PBEsol gives HfVN2 [P4/mmm] (spins ferromagnetic) a volume of 10 Å³/atom. PET-OMat-S (machine-learned potential) gives NaAgGa2S4 [C2/m] (external pressure of 1 GPa) a volume of 19 Å³/atom. In experiments on KAlF4 (P4/mbm), the volume is 13.05 Å³/atom (diffraction). SevenNet-0+D3(BJ) (machine-learned potential) gives KAlF4 [Cmmm] a volume of 15 Å³/atom. PBEsol predicts that wurtzite SiGe [P63mc] has a volume of 21 Å³/atom. Measurements on Cu (Fm-3m) find a volume of 11.58 Å³/atom (diffraction). revPBE gives fcc Cu a volume of 12 Å³/atom. Measurements on unstrained SiC (F-43m) find a volume of 10.35 Å³/atom (diffraction). Tersoff (force field) predicts that 3C-SiC [F-43m] (-2% biaxial strain in the (001) plane) has a volume of 10 Å³/atom. GFN1-xTB (tight binding) predicts that SiSn [F-43m] has a volume of 27 Å³/atom. Experimentally, YTiO3 (Pnma) has a volume of 11.47 Å³/atom (127 K, diffraction). PBE predicts that YTiO3 [P6_3/mmc] has a volume of 13 Å³/atom. PBE predicts that Ga4PBi2Sb [I-42m] (+3% [001] uniaxial strain) has a volume of 29 Å³/atom. In the lab, unstrained Ta2O5 (Pmmm) shows a volume of 12.73 Å³/atom (diffraction). LDA gives Ta2O5 [Pmm2] (+0.8% biaxial strain in the (001) plane) a volume of 12 Å³/atom. As measured, YTaO4 (P2/c) at ambient pressure has a volume of 12.25 Å³/atom (diffraction). MACE-MPA-0 (machine-learned potential) predicts that YTaO4 [P-4m2] (external pressure of 3 GPa) has a volume of 11 Å³/atom. SevenNet-0 (machine-learned potential) predicts that Cd3In2GeO8 [Cm] has a volume of 14 Å³/atom. PET-OMat-S (machine-learned potential) gives AgBi2 [Cmcm] a volume of 29 Å³/atom. MACE-MPA-0 (machine-learned potential) predicts that IrPt [R-3m] (ε_biax = -1.5% in the (10-10) plane) has a volume of 15 Å³/atom. PET-OMat-S (machine-learned potential) predicts that HfGe2TiO8 [C2/m] (+1% biaxial strain in the (010) plane) has a volume of 11 Å³/atom. MACE-MPA-0 (machine-learned potential) gives GaAl6As6Bi [R3m] a volume of 25 Å³/atom. Experiment gives AlN (P63mc) a volume of 10.43 Å³/atom (diffraction). r2SCAN predicts that wurtzite AlN [P63mc] has a volume of 10 Å³/atom. As measured, Yb3SnO (Pm-3m) has a volume of 22.63 Å³/atom (diffraction). MACE-MPA-0 (machine-learned potential) gives antiperovskite Yb3SnO a volume of 22 Å³/atom. GFN1-xTB (tight binding) gives SnSi4C5 [I-4m2] (ε_biax = +0.75% in the (100) plane) a volume of 12 Å³/atom. PET-OMat-S (machine-learned potential) gives In2Ga8As5Sb5 [Cm] (+2% biaxial strain in the (001) plane) a volume of 29 Å³/atom. PBEsol predicts that AuLiAl4 [Cccm] has a volume of 16 Å³/atom. PET-OMat-S (machine-learned potential) predicts that Li5NCl2 [R-3m] (external pressure of 6 GPa) has a volume of 12 Å³/atom. As measured, BaCuF4 (Cmc21) has a volume of 14.46 Å³/atom (diffraction). MACE-MPA-0+D3(BJ) (machine-learned potential) predicts that BaCuF4 [Cmc21] has a volume of 15 Å³/atom. SevenNet-0 (machine-learned potential) gives Cu7Zn [P2/m] (ε_biax = +1.6% in the (001) plane) a volume of 12 Å³/atom. PBEsol predicts that Li2InBi [Fm-3m] (at 2 GPa) has a volume of 20 Å³/atom. SevenNet-l3i5 (machine-learned potential) gives TiSi3O8 [C222] a volume of 9 Å³/atom. Measurements on SrS (Fm-3m) find a volume of 27.14 Å³/atom (diffraction). PBE+D3 gives rock-salt SrS a volume of 27 Å³/atom. Experimentally, unstrained MnTe (P63/mmc) has a volume of 26.62 Å³/atom (diffraction). LDA predicts that hexagonal MnTe (ε_biax = -2% in the (0001) plane) has a volume of 21 Å³/atom. Experiment gives LiNbO3 (R3c) a volume of 10.61 Å³/atom (293 K, diffraction). r2SCAN predicts that LiNbO3 [Amm2] has a volume of 13 Å³/atom. PBE predicts that Li2SbOF5 [P3_1] (ε_biax = -1.6% in the (0001) plane) has a volume of 11 Å³/atom. PBE gives LuInN2 [P4/mmm] a volume of 13 Å³/atom. MACE-MPA-0 (machine-learned potential) predicts that Mg2CdHg2Te5 [I-4m2] has a volume of 36 Å³/atom.